Computed values

Within PET-MAD-S 1.6 (machine-learned potential), Si2GeSn (space group P3m1) (+0.8% uniaxial strain along [11-20]) is found to have a V/N of 24.4 Å3/atom.
Within r²SCAN, LaPd2Ge2 (lanthanum palladium germanide) (space group I4/mmm) is found to have a V/N of 19.5 Å3/atom.
NaH4N3C3O4 (space group P-1) (-1% uniaxial strain along [001]) was studied in PET-MAD-S 1.6+D3(BJ) (machine-learned potential), where its V/N equals 9.5 Å3/atom. In the lab, unstrained NaH4N3C3O4 (P-1) shows a volume of 9.97 Å³/atom (296 K, diffraction).
Fe3NiP4 (iron nickel phosphide) (space group Pm) (+3% uniaxial strain along [100]) was studied in GGA-PBEsol, where its V/N equals 11.3 Å3/atom.
Within PET-OMat-S (machine-learned potential), Ni4HfZrSi4 (nickel hafnium zirconium silicide) (space group Cmmm) (-0.5% uniaxial strain along [010]) is found to have a V/N of 13.6 Å3/atom.
Within PET-OMAD-S (machine-learned potential), Al6AsP2Sb3 (space group Cm) (+0.8% uniaxial strain along [001]) is found to have a V/N of 25.0 Å3/atom.
CdGa2O4 spinel (-2% uniaxial strain along [110]) was studied in PET-MAD-S 1.6 (machine-learned potential), where its V/N equals 11.3 Å3/atom.
TaMoSe4 (tantalum molybdenum selenide) (space group Cm) (-2% biaxial strain in the (100) plane) was studied in PBE+D3(BJ), where its V/N equals 19.6 Å3/atom.